First-principles data

Compound, Space group, System, Theory, Remark, Volume per atom [Å3/atom], expt.
AgCu4As3S4, Pm, (001) in-plane biaxial strain of +1.5%, DFT (PBE), -, 20.5, -
ordered GaP0.5As0.5, P-4m2, -, DFT (PBE), -, 22.2, -
SnCd2Te3, I4/mmm, -, PET-MAD-S 1.6 (machine-learned potential), -, 29.5, -
Mo2CoNiSi2, R-3m, -, MACE-MPA-0 (machine-learned potential), doubtful: it relaxed to a cell whose proportions differ from the given one's by over 8%, 14.3, -
VReS2Te2, P-6m2, -, PBE+D3(BJ), -, 18.8, -
FeCoNi2, R3m, -, DFT (PBEsol), -, 10.8, -
Mg2Pb, Fm-3m, +1% strain applied along the [110] axis, EAM (force field), -, 30.6, unstrained Mg2Pb (Fm-3m): volume = 26.62 Å³/atom (diffraction)
SrTi2HfO6, R32, -, SevenNet-0 (machine-learned potential), -, 11.8, -
B1 ScSb, -, -, DFT-LDA, -, 23.7, volume = 25.05 Å³/atom (diffraction)
Cs6OBr4, R-3c, (10-10) in-plane biaxial strain of -1.5%, PET-OMAD-S (machine-learned potential), -, 40.6, -
Sr2TiNbO6, P4/mmm, -, MACE-MPA-0 (machine-learned potential), -, 13.0, -
Sc2InN3, Immm, -2% strain applied along the [010] axis, DFT (PBE), -, 12.0, -
IrCo3, Pm-3m, -, PET-OMat-S (machine-learned potential), -, 11.8, -
InGa3O6, R3, +3% biaxial strain in the (0001) plane, DFT-LDA, -, 10.5, -
Ga2AlP3, Cmc2_1, (100) in-plane biaxial strain of +0.8%, DFT (PBEsol), -, 20.4, -
B2 NiSi, Pm-3m, -, MACE-MPA-0 (machine-learned potential), -, 11.1, NiSi (Pnma): volume = 12.10 Å³/atom (diffraction)